First-principles data

1. YScMn2CSi2 (space group Cm), (010) surface, 5.5 Å film: HSE06 hybrid DFT calculated VBM–CBM gap 0.00 eV
2. monoclinic Pt10NiPd (space group Cm): DFT-LDA calculated VBM–CBM gap 0.00 eV
3. tetragonal Ta2Se (space group P4/nmm), two-dimensional (2D) nanosheet, 2-layer: HSE06+D3(BJ) calculated VBM–CBM gap 0.00 eV [measured: bulk Ta2Se (P4/nmm): band gap = 0 eV (a metal, no gap)]
4. Ca, (0001) film, about 13 Å thick, with Cd for the outermost Ca: HISS+SOC calculated VBM–CBM gap 0.00 eV